Calculated properties

[HSE06] Cl2CuK(10-10) slab in R-3m, 9.8 Å thick film: theoretical band gap = 2.46 eV
[r2SCAN] Ba3Ge4Zn2, (110)-oriented slab, around 8 Å in thickness, indices relative to the ordered structure's axes: theoretical band gap = 0.00 eV
[HISS] Pt3Al in Pm-3m, (311) surface, 3.5 Å film: theoretical band gap = 0.00 eV
[r2SCAN] ScCu2AlGa2 in Cccm: theoretical band gap = 0.00 eV
[evGW@r2SCAN] HfPd2O6 in P-31m: theoretical band gap = 2.91 eV
[rev-vdW-DF2] palladium tetrafluoride in Cmce, nanosheet, layer count 3: theoretical band gap = 0.00 eV
[HSE12] YInSe3 in P21/m: theoretical band gap = 2.61 eV
[HSE06@PBE] BiI2S2Sb in Pmn21, nanosheet, 1 ML (remark: doubtful: the k-points may have missed a band edge, or a crossing of bands): theoretical band gap = 2.44 eV
[r2SCAN] La2Ni2Ga in P4/mbm, (100) surface, 7.2 Å film: theoretical band gap = 0.00 eV
[WC] WMo9 in P4/mmm, (101) surface, 9.2 Å film: theoretical band gap = 0.00 eV
[EV93] In4AlAs2Sb3 in Imm2, (100) surface, 6.6 Å film: theoretical band gap = 0.26 eV
[PBEsol+DMFT] B2Hf2Mn(101) slab in P4/mbm, 4.4 Å thick film: theoretical band gap = 0.00 eV
[HSE06] α-Ti in P63/mmc, (10-11) surface, 11.0 Å film: theoretical band gap = 0.00 eV; vs measured: bulk Ti (P63/mmc): band gap 0 eV (a metal, no gap)
[vdW-DF2] Hf4CN in I41md, (110) surface, 8.0 Å film: theoretical band gap = 0.00 eV
[HSE06] Cu4Al in P-3m1: theoretical band gap = 0.00 eV
[SOGGA11] Ca3Pd4Y in P4/mmm: theoretical band gap = 0.00 eV